| Compound | Space group | Case | Theory | Remark | Volume per atom [Å3/atom] | experiment |
|---|---|---|---|---|---|---|
| tetragonal HfZrZnAg | P4mm | - | PBEsol | - | 18.6 | - |
| orthorhombic magnesium orthosilicate (Mg2SiO4) | Cmc2_1 | at 10 GPa | PBE0 | - | 8.2 | Mg2SiO4 (Pnma) at ambient pressure: volume 10.37 Å³/atom (diffraction) |
| trigonal TiSn3C4 | P3m1 | - | LDA | - | 14.9 | - |
| cubic CoCu | Pm-3m | - | TM | - | 10.9 | - |
| tetragonal LaRuP | P4/nmm | - | MACE-MPA-0 (machine-learned potential) | doubtful: it relaxed to a cell whose proportions differ from the given one's by over 8% | 21.6 | - |
| trigonal SrIrO6I | P312 | - | r2SCAN+rVV10 | - | 14.1 | - |
| Mg2CdHgZn2Te6 | P2 | - | HSE06 | - | 29.1 | - |
| tetragonal Li2ZnPbO4 | I-42m | - | SevenNet-0 (machine-learned potential) | - | 12.9 | - |